Calculated properties

With HSE06 hybrid DFT, we obtain for cubic BZO [Pm3̄m] a heat of formation of -3.42 eV per atom. Experiment gives BaZrO3 (Pm-3m) a formation enthalpy of -1779.5 kJ/mol (298 K). With BEEF-vdW, with its ensemble's spread, we obtain for beta-lithium aluminide a heat of formation of -0.17 eV per atom. In experiments on it, the formation enthalpy is -48.6 kJ/mol (experimental value quoted from Barin's thermochemical tables). With revPBE, we obtain for Ga₂Sn₂S₅ [Pna2₁] a heat of formation of -0.56 eV per atom. Calculations on pyrochlore yttrium dititanate [Fd3̄m] with DFT (PBE) yield a heat of formation of -3.33 eV per atom. Measurements on it find a formation enthalpy of -3870 kJ/mol (powder, 298.15 K, oxide melt solution calorimetry). With DFT (PBEsol), we obtain for scheelite-type barium tungsten oxide a heat of formation of -2.70 eV per atom. In the lab, it shows a formation enthalpy of -407.7 kcal/mol (298 K). With r2SCAN+D3, we obtain for CuAu-type NbIr a heat of formation of -0.59 eV per atom. Calculations on Mn3Sn [P63/mmc] with PBE+D3 yield a heat of formation of 0.06 eV per atom. Calculations on rock-salt KCl [Fm-3m] with RPBE yield a heat of formation of -1.95 eV per atom. In experiments on it, the formation enthalpy is -436.7 kJ/mol (298 K, Kubaschewski thermochemical tables). Calculations on mercurous sulphate [P2/c] with r2SCAN, corrected for spin-orbit coupling yield a heat of formation of -1.04 eV per atom. In the lab, it shows a formation enthalpy of -741.99 kJ/mol (298 K). With DFT (PBEsol), we obtain for Re₂P [Pnma] a heat of formation of -0.37 eV per atom. With revPBE+D3, we obtain for chromium carbonyl [Pnma] (remark: D3 may have made this false) a heat of formation of -0.73 eV per atom. Calculations on K₃Nb₂AsSe₁₁ [Cc] with HSE06 hybrid DFT yield a heat of formation of -0.84 eV per atom.